Calculated properties

DFT (PBEsol) predicts that scandium orthotantalate (ScTaO4) (I-4m2) has an elastic Debye temperature of 428.6 K.
DFT (PBE) predicts that L12 scandium trialuminide has a density of states within about 0.2 eV of the Fermi level of 0.340 states/eV per atom and a mean Fermi velocity of 6.991 10⁵ m/s.
DFT (PBE) predicts that zincblende boron monophosphide (under 12 GPa) has a mean electron mass of 0.32 electron masses. As measured, BP (zincblende, F-43m) at ambient pressure has an electron mass of 0.67 m_e (300 K).
DFT (PBEsol) predicts that zinc-blende InP (F-43m) (remark: without LO-TO splitting) has a top optical phonon of 295 cm⁻¹. Experiment gives InP (F-43m) a highest zone-centre phonon of 306.9 cm⁻¹ (zinc blende (B3), confocal micro-Raman).
HSE06@PBE gives calcium metagermanate (CaGeO3) (R-3c) a calculated smallest direct gap of 4.647 eV.
GW (G0W0 from PBEsol) gives galena (lead monosulfide) (Fm-3m) (under 1.5 GPa) a calculated smallest direct gap of 0.670 eV. When PbS (rocksalt, Fm-3m) at ambient pressure is measured, the smallest direct gap is 0.41 eV (300 K, direct).
DFT-LDA gives CdAgSb (F-43m) a volume of 22.7 Å³ per atom.
DFT (PBEsol) gives LiScS2 (R-3m) (at 2 GPa) a lowest optical phonon at the zone centre (negative if imaginary) of 213.5 cm⁻¹, a mean lattice thermal conductivity at 300 K of 7.160 W/(m K), a lattice thermal conductivity across the c axis at 300 K of 9.126 W/(m K), a lattice thermal conductivity along the c axis at 300 K of 3.230 W/(m K) and a mean lattice thermal conductivity at 300 K with a single isotope of each element of 7.237 W/(m K).
LDA (VWN) gives Rb2NaRhF6 (Fm-3m) a mean electron mass of 1.81 electron masses.
SevenNet-0 (machine-learned potential) gives CsCl-type PdCa a bulk modulus of 57 GPa.
DFT (PBEsol) predicts that zincblende cadmium(II) telluride (F-43m) (biaxial ε∥ = -2%, (001) plane) has a shear modulus (Hill average) of 13.69 GPa, a Young's modulus (Hill average) of 37.20 GPa, an energy relative to the unstrained cell of 3.775 meV/atom, a mean in-plane stress, positive in tension of -0.854 GPa and a Poisson's ratio (Hill average) of 0.359. Experiment gives unstrained CdTe (F-43m) a shear modulus of 14.2 GPa and a Young's modulus of 38.4 GPa. Experiment gives unstrained CdTe (zincblende, F-43m) a Poisson's ratio of 0.41.
BLYP gives zincblende boron monoarsenide (+1.6% (111) biaxial strain, out-of-plane dimension fixed) a mean electron mass of 0.32 electron masses.
LAK gives ε-TiH2 (I4/mmm) (remark: doubtful) a mean Fermi velocity of 2.496 10⁵ m/s.
DFT (PBEsol) predicts that Mg2HgSSe2 (I-4m2) (remark: doubtful) has a mean electronic relative permittivity of 6.451, a mean lattice thermal conductivity at 300 K of 1.863 W/(m K), a lattice thermal conductivity across the c axis at 300 K of 2.352 W/(m K), a mean lattice thermal conductivity at 300 K with a single isotope of each element of 1.899 W/(m K) and a long-wavelength refractive index (mean over directions) of 2.540.
MACE-MPA-0 (machine-learned potential) gives Ti2Mo2CN (I-4m2) a shear modulus (Hill average) of 84.40 GPa, a Young's modulus (Hill average) of 215.8 GPa, an elastic constant C11 of 417.9 GPa, an elastic constant C12 of 157.5 GPa, an elastic constant C13 of 107.7 GPa and an elastic constant C33 of 137.6 GPa.
PET-OMat-S+D3(BJ) (machine-learned potential) gives ScAuSi (F-43m) a volume of 19.1 Å³ per atom. In experiments on ScAuSi (P-6m2), the volume is 17.42 Å³/atom (diffraction).